Computed values

Calculations on SSb₂Te₂ (R3̄m) with HSE06 hybrid DFT (remark: without spin-orbit coupling) yield a calculated band gap of 0.33 eV. With HSE06 hybrid DFT, we obtain for CaGe4O9 (P321) a net magnetic moment of 0.00 μB per atom. Calculations on KS₂Tm (R3̄m) with HSE06 hybrid DFT (remark: 4f levels left out) yield a calculated least direct gap of 4.14 eV and a calculated band gap with spin-orbit coupling of 3.21 eV. Calculations on Cu3TiTe4 (P-43m) (wavelength: 633, thickness: 10) with PBEsol, for the best-conducting or the mean polarisation (remark: above a zero of ε1 at 0.77 eV that is too damped to count) yield an energy of the lowest plasmon for the best-conducting or the mean polarisation of 15.27 eV. With r2SCAN meta-GGA, we obtain for Au₄Cd₅Rb₂ (Fmmm) a calculated band gap of 0.00 eV. Calculations on the (112) surface plane of Ge₂SrZn₂ (I4/mmm) with r2SCAN meta-GGA yield a work function of 3.89 eV. Calculations on PRhSr (P2₁3) with r2SCAN meta-GGA yield a formation energy of -1.16 eV per atom. With r²SCAN+U, we obtain for BaCoF₆K (F4̄3m) a calculated band gap of 3.85 eV. Calculations on the (001) surface of CsMoO2F3 (Imma) with r2SCAN meta-GGA yield a surface energy of 0.15 J/m². With r2SCAN meta-GGA, we obtain for the (100) surface of SnAs4O12 (Pbcn) a surface energy of 0.50 J/m². Calculations on O₆SrW₂ (C2/m) (start: r²SCAN) with GW (G₀W₀@r²SCAN) yield a calculated band gap of 3.06 eV. With r²SCAN+rVV10, we obtain for HgIn₂Se₃ (C2/m) a formation energy of -0.51 eV per atom. With r²SCAN+rVV10, we obtain for GaLa₅Te₄ (I4/m) a ratio of the second-greatest to the greatest of the three principal plasma energies of 0.87, a share of sunlight that a flat surface absorbs of 62 %, a transmittance of daylight through a film 10 nm thick of 56 %, a plasmonic quality −ε1/ε2 at 633 nm of 0.00, a reflectance at 633 nm of 32 % and a contrast of the reflectance between polarisations at 633 nm of 0 points. With r2SCAN meta-GGA, we obtain for the (213̄1) surface plane of Pd₃Se₈ (R3̄) a surface energy of 0.37 J/m². With r2SCAN meta-GGA, we obtain for BaLaRh₄ (F4̄3m) a volume of 19.3 Å³ per atom. With PBEsol, with HSE06's band energies, we obtain for 2H-S₂Sn an acoustic phonons' share of the holes' resistance, to the nearest 5% of 35 %, a momentum relaxation time of holes of 9 fs, a hole mobility along c, where the crystal is tetragonal, trigonal or hexagonal of 43 cm²/(V s), a hole mobility from full matrix elements, along the best axis of 43 cm²/(V s), a size of the Seebeck coefficient with 10¹⁸ holes per cm³, by that model of 570 μV/K and a holes' density-of-states mass on HSE06's bands of 3.31 mₑ. With r2SCAN meta-GGA, we obtain for T′-CuO₄Sm₂ (I4/mmm) (remark: 4f moments left out) a largest atomic moment of 0.48 μB, a magnetisation of 0.00 T and a lead of parallel spins over the best other order of -46 meV per magnetic atom. Experiment gives it an ordered moment of 0.37 μB (for Sm, roughly, by neutron diffraction). With r2SCAN meta-GGA, we obtain for BiSc₄Te₃ (P6₃/mmc) a width of the hyperbolic range of photon energy of 0.00 eV, a chroma C* of 9, a lightness L* of 59, a redness a* of 5, a yellowness b* of -7 and a least plasma energy over polarisations of 2.77 eV. With r2SCAN meta-GGA, we obtain for Ag4TeSe2 (P1) a shear modulus of 10 GPa and a Young's modulus of 28 GPa. With r2SCAN meta-GGA, we obtain for O₅TeZn₂ (C2/c) a lattice thermal conductivity in its best direction at 300 K by the Boltzmann equation in r2SCAN of 4.18 W/(m K) and a rise in the lattice thermal conductivity in r2SCAN at 300 K with one isotope of each element of 0.6 %. Calculations on AlPd₂Y (P6₃/mmc) with r2SCAN meta-GGA yield a bulk modulus of 113 GPa. With r2SCAN meta-GGA, we obtain for Sc6GeS3 (C2/m) a formation energy of -1.42 eV per atom. With r²SCAN+DMFT at 600 K with a fixed double counting, paramagnetic, with an assumed rate for phonons, we obtain for Al₃Mn (P6₃/mmc) (double counting: fixed, bands: r2scan, kelvin: 600) a resistivity at 600 K by DMFT of 135 μΩ cm. Calculations on double perovskite La₂MgO₆Sn with Boltzmann equation in the hybrid HSE06 yield a share of the lattice thermal conductivity that is tunnelling between modes at 300 K by the Boltzmann equation in HSE06 of 8.89 %, a ratio of the best direction's lattice thermal conductivity to the worst's at 300 K by the Boltzmann equation in HSE06 of 1.23, a lattice thermal conductivity in its worst direction at 300 K by the Boltzmann equation in HSE06 of 4.01 W/(m K), a mean width of the phonons, as a share of their frequency, at 300 K by the Boltzmann equation in HSE06 of 2.64 % and a mean lattice thermal conductivity in HSE06 at 300 K of 4.5 W/(m K).